DFT results

1. FeS2O6F2 (C2, No. 5): r2SCAN+U volume 13.0 Å³/atom
2. CaCuSb (P63/mmc): HSE06 volume 23.6 Å³/atom; vs experiment: volume = 23.29 Å³/atom (diffraction)
3. lithium thorium zinc silicide LiThZn2Si2 (P-3m1, No. 164): PBE volume 17.9 Å³/atom
4. Mg-Pd-Pt-Cu compound MgPdPtCu (I4/mmm, No. 139): r2SCAN volume 14.3 Å³/atom
5. Cr2GeO4F2 (P4_2/mnm, No. 136): PBE volume 10.4 Å³/atom
6. rubidium strontium iodide RbSrI3 (R3c, No. 161): vdW-DF3-opt2 volume 48.1 Å³/atom
7. potassium rhodium telluride KRh2Te2 (I4/mmm, No. 139), without spin polarization: r2SCAN+rVV10 volume 24.4 Å³/atom
8. MnCo2PdN (P4mm): r2SCAN volume 11.5 Å³/atom